Simulation summary

crystal, space group, method, result, experiment
hafnium(IV) nitride, Imma, HSE06, calculated least direct gap 2.06 eV; calculated band gap with spin-orbit coupling 1.89 eV, "Hf3N4 (I-43d): band gap 1.8 eV (at an unstated temperature, by x-ray absorption and emission); Hf3N4 (cubic Th3P4 type, I-43d): band gap 1.8 eV (nearly direct; spectroscopy combined with theory, soft X-ray spectroscopy)"
Be4Nb4N7, P63/m, r²SCAN, volume 9.2 Å³/atom, -